[EV93] Hf4SnS5Se5 (P3m1): average electron effective mass = 0.56 m_0
[PBEsol+DMFT] W-Co compound WCo3 (P-6m2): long-time d-shell moment in the paramagnet (maximum over sites) = 0.809 μ_B, largest instantaneous d-electron local moment = 1.627 μ_B, mass enhancement factor = 1.975
[rSCAN] sodium lithium zinc sulfide (NaLiZnS2) (P3m1): average electron effective mass = 0.23 m_0
[r2SCAN meta-GGA] strontium ruthenium oxide (SrRuO3) (P63mc), pressure: 20 GPa: V/N = 11.4 Å3/atom [lab value: SrRuO3 (Pnma) at ambient pressure: volume = 12.08 Å³/atom (diffraction)]
[HSE06 hybrid DFT] titanium selenide (TiSe) (P63/mmc), fixed TiPo cell (remark: without LO-TO splitting): ω_max(Γ) = 159 cm⁻¹
[HSE06 hybrid DFT] strontium calcium cadmium oxide (SrCaCd2O4) (I4/mmm), fixed SrCaCu2O4 cell: computed band-gap energy = 0.00 eV
[r2SCANh] Mg4Zn2S3Te3 (P3m1), at 3 GPa: computed E_g^dir = 2.625 eV
[SOGGA] MgCd3Se3Te (Pmm2), -0.5% biaxial strain in the (001) plane: V/N = 22.7 Å3/atom
[r2SCAN+rVV10] C10H14N4NiO10 (P-1) (remark: doubtful): average electron effective mass = 6.87 m_0
[vdW-DF2] copper tantalum selenide (Cu3TaSe4) (I-42m) (remark: doubtful): average electron effective mass = 0.46 m_0
[r2SCAN meta-GGA] Cr-Co compound Cr8Co (I4/mmm), -2.4% axial strain in the [100] direction (remark: doubtful): ΔE vs. the undeformed cell = 7.181 meV per atom, tension-positive uniaxial stress = -8.592 GPa
[r2SCAN meta-GGA] Sc-V-Ga compound ScV2Ga4 (I4/mmm), pressure: 8 GPa: a-axis length = 6.343 Å, c-axis length = 5.054 Å, crystallographic density D_x = 6.953 g/cm³, mean nearest-neighbor separation = 2.548 Å [lab value: ScV2Ga4 (I4/mmm) at ambient pressure: a = 6.432, c = 5.216 Å (experimental value quoted from Grin et al.)]
[DFT (PBEsol)] Mg4Pt2GaSn (P-6m2): formation enthalpy = -0.60 eV/atom
[rMGGAC] CTe2 (P42/mnm): computed E_g^dir = 1.762 eV
[PET-MAD-S 1.6 (machine-learned potential)] BaSrAg2Te2F2 (P4mm): K_0 = 49 GPa
[PET-OMAD-S (machine-learned potential)] Ag-Al compound Ag7Al (I4/mmm): lowest zone-center optical phonon frequency (negative if imaginary) = 79.46 cm⁻¹